First-principles data

Compound, Symmetry, Case, Functional, Result, experimental value
CsBaFe4As4, Cmmm, -, r2SCAN meta-GGA, max. atomic moment 2.94 Bohr magnetons; saturation magnetisation μ_0M_s 0.00 T; absolute spin polarisation at the Fermi level 0.0 %; ferromagnetic stabilization energy relative to the lowest competing magnetic order -265 meV per magnetic atom, -
LuBi(BO3)2, P21/m, -, HSE06 hybrid DFT, calculated band-gap energy 4.90 eV, -
LaOsPO, P4/nmm, -, r2SCAN meta-GGA, mass density 8.92 g/cm3; formation energy with respect to competing phases -98 meV/atom; cohesive energy of the solid 6.66 eV per atom; D(EF) 0.18 per eV per atom, -
Li2MoTcO6, R3, -, r2SCAN meta-GGA, net magnetic moment μ 0.00 μB/atom, -
sodium vanadium trioxide, Pnma, -, GGA-PBE, volume 14.7 Å³ per atom, volume 13.85 Å³/atom (diffraction)
Cs2In3, I4/mmm, -, r2SCAN meta-GGA, mass density 4.98 g/cm3; formation energy with respect to competing phases -16 meV/atom; cohesive energy of the solid 2.02 eV per atom, -
Ba2HfS4, I4/mmm, -, r2SCAN meta-GGA, r2SCAN high-frequency relative permittivity 6.15, -
TiNbN2, I41/amd, -, r2SCAN meta-GGA, compression modulus 312 GPa, -
brownmillerite-type Ca2Co2O5, Ima2, -, r2SCAN meta-GGA, E_form -2.14 eV per atom, -
ScNbN2, P63/mmc, -, HSE06 hybrid DFT, calculated minimum direct band gap 0.42 eV, -
CsThICl3F, Pnma, -, r²SCAN+rVV10, E_form -2.65 eV per atom, -
CrVO3, R-3, transition: Néel, PBE force theorem, θCW (magnetic force theorem) -158 K; energy width of the spin-wave dispersion within the force-theorem approach 71 meV; spin-wave velocity (magnetic force theorem) 10.6 km/s, -